formula; space group; theory; remark; formation energy from the elements [eV/atom]; experiment
Co3Pd4Ni; P-6m2; GGA-PBEsol; -; 0.08; -
triclinic Hf2Nb2TaTi3C8; P1, #1; r2SCAN+SOC; doubtful: it includes the strain energy of another functional's geometry; -0.96; -
L11 AuCu; -; PBEsol+D3(BJ); doubtful: it includes the strain energy of another functional's geometry; 0.06; AuCu (P4/mmm): formation enthalpy -18 kJ/mol, or -0.091 eV/atom
monoclinic Sr6As2PAt3; C2/m, #12; GGA-PBEsol; -; -1.43; -
orthorhombic ordered Ta0.25Nb0.75O2; Immm, #71; r²SCAN; -; -2.78; -
PdSiGe2P2; P1; WC; doubtful: it includes the strain energy of another functional's geometry; -0.24; -
monoclinic ordered ZnSe0.5Te0.5; Cm, #8; MACE-MPA-0+D3(BJ) (machine-learned potential); -; -0.52; -
rhombohedral In3Ga2As4Sb; R3m, #160; MS0; doubtful: it includes the strain energy of another functional's geometry; -0.22; -